Computed values

PET-OMat-S (machine-learned potential) predicts that monoclinic Pt3Ni4 [No. 12] has a formation energy of -0.08 eV/atom. RPA@PBEsol predicts that FePdNi [P-6m2] (remark: doubtful: it includes the strain energy of another functional's geometry) has an energy relative to the C2/m structure of 75.27 meV/atom. r²SCAN gives tetragonal RhPt5Cu4 [No. 123] a density of 16.17 g/cm³, a mean distance to the nearest neighbour of 2.651 Å, a lattice constant a of 2.741 Å, a lattice constant c of 18.21 Å and a mean distance from the Rh site to its 12 nearest neighbours of 2.729 Å. r²SCAN gives Au2Cr2O7 [C2/m] a density of states within about 0.4 eV of the Fermi level of 0.359 states/eV per atom. PBEsol predicts that ZrCu3S4 [P-43m] has a lowest optical phonon at the zone centre (negative if imaginary) of 84.54 cm⁻¹. r2SCAN+rVV10 predicts that trigonal YAgMo2O8 [No. 164] has a formation energy of -2.28 eV/atom. MS-PBEl gives monoclinic Cd3SbI3 [No. 6] a formation energy of -0.43 eV/atom. MN12-SX predicts that monoclinic LiSeAsS [No. 8] (+1% biaxial strain in the (100) plane, other dimensions held) has a calculated smallest direct gap of 1.093 eV and a median energy of the optical transitions of 1.778 eV. PBEsol gives orthorhombic HfSb [No. 63] a volume of 22.2 Å³/atom. rev-vdW-DF2 gives monoclinic TeAsI [No. 11] (-1.2% biaxial strain in the (100) plane) an electron effective mass of 0.20 m_e. r²SCAN gives tetragonal Cd3SnSe4 [No. 121] (remark: doubtful) an electron effective mass of 0.80 m_e. MACE-MPA-0 (machine-learned potential) predicts that trigonal BaRhPO6 [No. 163] (remark: without LO-TO splitting) has a highest zone-center phonon of 684 cm-1. MACE-MPA-0 (machine-learned potential) gives rhombohedral CsAlCl2Br2 [No. 160] a formation energy of -1.30 eV/atom. PBEsol predicts that W5Si3 [I4/mcm] (+1.6% biaxial strain in the (110) plane) has a volume of 14.5 Å³/atom. r²SCAN gives hexagonal Ti6PtAl2 [No. 189] a formation energy of -0.47 eV/atom. r2SCAN+rVV10 gives CTe2 [Ibam] (started as C2/c) an energy relative to the Ibam structure of 2.140 meV/atom. HSE06 predicts that cubic RePd12 [No. 204] has a bulk modulus of 166 GPa. LDA gives monoclinic Ge4SSe3 [No. 6] (remark: doubtful) an electron effective mass of 0.25 m_e. HSE06 predicts that rhombohedral KLaIn2Cl6 [No. 146] has a calculated band gap of 4.58 eV. Experimentally, unstrained Ta2Si (I4/mcm) has a band gap of 0 eV (metallic, no gap). HSE06 gives tetragonal Ta2Si [No. 140] (+1.6% uniaxial strain along [110]) a calculated band gap of 0.00 eV. SG4 predicts that trigonal ZrSn2Se6 [No. 164] has a hole mass (harmonic mean over directions) of 0.267 m_e. PBEsol gives orthorhombic PbAg2SnS4 [No. 74] a volume of 20.2 Å³/atom. Measurements on RhSn (P213) find a volume of 16.92 Å³/atom (diffraction). PBEsol gives RhSn [P213] a volume of 16.9 Å³/atom. Experimentally, CoPt (P4/mmm) has a net moment of 1.2 μB/atom. PBEsol predicts that L10 CoPt (spins parallel) has a magnetic moment of 1.09 μB/atom.